Simulation summary

| formula | symmetry | system | theory | result | experiment |
|---|---|---|---|---|---|
| ordered MgSe0.25Te0.75 | #160 | (0001) in-plane biaxial strain of -2.4%, no out-of-plane cell relaxation | DSH | theoretical minimum direct band gap 3.615 eV | - |
| Ga2AlAsSb2 | #44 | - | DFT-HSE06 | theoretical minimum direct band gap 1.276 eV; hole conductivity effective mass (directional harmonic mean) 0.145 m₀ | - |
| Mg2Zn3S3Se2 | #160 | - | DFT-HSE06 | theoretical minimum direct band gap 2.738 eV | - |
| RaAuSeF | #129 | (110) in-plane biaxial strain of -1% | DFT-PBEsol | theoretical minimum direct band gap 0.195 eV | - |
| rhombohedral BaTiO3 | - | (0001) in-plane biaxial strain of +0.8% | LMBJ | theoretical minimum direct band gap 3.792 eV | unstrained BaTiO3 (P4mm): smallest direct gap = 3.05 eV (298 K, optical absorption) |
| In3GaSe2S2 | #160 | under 3 GPa | rVV10 | theoretical minimum direct band gap 0.405 eV | - |
| Cd3Zn2Se2Te3 | #44 | (010) in-plane biaxial strain of -1% | HSE12+SOC | theoretical minimum direct band gap 1.514 eV; elastic strain energy 1.529 meV per atom; average in-plane normal stress (+ tensile, − compressive) -0.820 GPa | - |
| tetragonal BaWO4 | - | under 6 GPa | WC | theoretical minimum direct band gap 4.586 eV | - |
| Hf2N2S | P-3m1 | at 4 GPa | OFR2 | theoretical minimum direct band gap 2.048 eV | - |
| PbHg2MgTe4 | I-4 | - | DFT (LDA) | theoretical minimum direct band gap 1.253 eV | - |
| AlN | #160 | +1.6% axial strain in the [0001] direction | DSH | theoretical minimum direct band gap 6.448 eV | AlN (F-43m): smallest direct gap = 5.93 eV (film, spectroscopic ellipsometry) |
| KTlSSe | #24 | - | DFT (LDA) | theoretical minimum direct band gap 0.685 eV | - |